At the PBE0@PBE level, the (0001) surface of β-Si3N4 (P63/m) (7.3 Å film) shows an E_vac − E_VBM of 7.07 eV.
At the PBE+D3(BJ) level, a sheet of Ga2SeS (P3m1) (1 layer) (remark: doubtful) shows an E_vac − E_VBM of 5.92 eV.
At the DFT-PBE level, the FeSeS (100) surface (Pmn21) (film thickness 6.9 Å) (remark: doubtful) shows an E_vac − E_VBM of 4.53 eV.
At the DFT-r2SCAN level, the (010) surface of monoclinic NaOH (P21/m) (11.8 Å film) shows an E_vac − E_VBM of 4.36 eV.
According to rev-vdW-DF2, the triclinic RuP4 (010) surface (film thickness 13.2 Å) has an E_vac − E_VBM of 5.36 eV.
At the PBE+D3 level, the (11-20) surface of GaAl2N3 (P3m1) (9.4 Å film) shows an E_vac − E_VBM of 5.63 eV.
According to revPBE, the Ga5P2As3 (010) surface (Cm) (film thickness 5.9 Å) has an E_vac − E_VBM of 5.00 eV.
According to DFT-PBE, a (010) slab of gold oxide Au2O3 (Fdd2) (film thickness 6.4 Å) has an E_vac − E_VBM of 6.58 eV.
At the DFT-PBEsol level, a nanosheet of Ge2SSe shows an E_vac − E_VBM of 4.37 eV.
According to PBE+D3(BJ), a nanosheet of WMoS3Se (Pm) (2-layer) (remark: doubtful) has an E_vac − E_VBM of 5.63 eV.
At the DFT-r2SCAN level, a (100) film of InGaO3 (about 13 Å thick (on the ordered crystal's own axes), with Al for the outermost In) shows an E_vac − E_VBM of 6.85 eV.
According to PBE+D3(BJ), a sheet of Sb2Se3 (Pnma) (1 layer) has an E_vac − E_VBM of 5.17 eV. In the lab, Sb2Se3 (orthorhombic, Pbnm setting, Pnma) shows an ionisation energy of 5.13 eV ((100) face, XPS valence band edge and secondary electron cut-off).
At the PBE+D3(BJ) level, a nanosheet of indium gallium selenide InGaSe2 (P63mc) (3-layer) (remark: doubtful) shows an E_vac − E_VBM of 5.17 eV.
At the SCAN level, a nanosheet of Ga2TeS (R3m) (1 layer thick) (remark: doubtful) shows an E_vac − E_VBM of 5.69 eV.
At the DFT-PBEsol level, the Si3GeSn2 (100) surface (Imm2) (d_slab = 4.1 Å, hydrogen termination) shows an E_vac − E_VBM of 4.78 eV.
According to vdW-DF, a (010) slab of gallium aluminum selenide GaAlSe3 (Cm) (film thickness 5.7 Å) has an E_vac − E_VBM of 5.27 eV.